Task: estimate the r2SCAN result for tetragonal TaW$_{2}$Mo$_{2}$ (space group I4/mmm).
Answer: average volume per atom 16.1 Å³ per atom

Q: What does r2SCAN give for rhombohedral Ir$_{2}$Cu$_{3}$ (space group R$\bar{3}$m)?
A: The average volume per atom is 12.9 Å³ per atom.

Task: estimate the r2SCAN result for La6IrGa2 (space group P-62m).
Answer: average volume per atom 29.2 Å³ per atom

Q: What does r2SCAN give for monoclinic Ta$_{12}$Au$_{6}$N$_{5}$ (space group C2/m)?
A: The average volume per atom is 14.9 Å³ per atom.

Task: estimate the r2SCAN result for tetragonal WP$_{2}$O$_{7}$ (space group I$\bar{4}$2d).
Answer: average volume per atom 12.7 Å³ per atom
As measured, WP2O7 (Pa-3) has a volume of 12.56 Å³/atom (diffraction).

Q: What does r2SCAN give for orthorhombic Ti$_{2}$Nb$_{2}$Re$_{2}$HgBi (space group Cmcm)?
A: The average volume per atom is 19.0 Å³ per atom.

Task: estimate the r2SCAN result for Ni8IrAl8Si2 (space group R3m).
Answer: average volume per atom 12.2 Å³ per atom

Task: estimate the r2SCAN result for HfMo2O8 (space group R-3).
Answer: average volume per atom 19.1 Å³ per atom

Task: estimate the r2SCAN result for Nb2WRe5N12 (space group P321).
Answer: average volume per atom 11.3 Å³ per atom

Task: estimate the r2SCAN result for ZnS2O7 (space group P21/c).
Answer: average volume per atom 14.6 Å³ per atom

Task: estimate the r2SCAN result for hexagonal NaLiTlMgSbSe$_{4}$ (space group P6$_{3}$mc).
Answer: average volume per atom 25.4 Å³ per atom

Task: estimate the r2SCAN result for monoclinic ZnSc$_{5}$GaAl$_{4}$O$_{16}$ (space group P2/m).
Answer: average volume per atom 10.6 Å³ per atom